DFT results

Formula  Space group  Case  Method  Remark  Result  experiment
Ga2InP3  P3m1, #156  at 1.5 GPa  PBEsol  -  mean atomic volume 21 Å³ per atom  -
powellite (calcium molybdate)  -  -1.5% equibiaxial strain in (001)  PBEsol  -  mean atomic volume 13 Å³ per atom  unstrained CaMoO4 (I41/a): volume 12.99 Å³/atom (298 K, diffraction)
copper(II) oxide  P6_3/mmc, #194  at 2.5 GPa  PBEsol  -  mean atomic volume 12 Å³ per atom  CuO (C2/c) at ambient pressure: volume 9.85 Å³/atom (diffraction)
AlInGe  P6_3/mmc, #194  at 2 GPa  PBE  doubtful  electronic density of states near the Fermi level (within about 0.2 eV) 0.412 states/eV per atom  -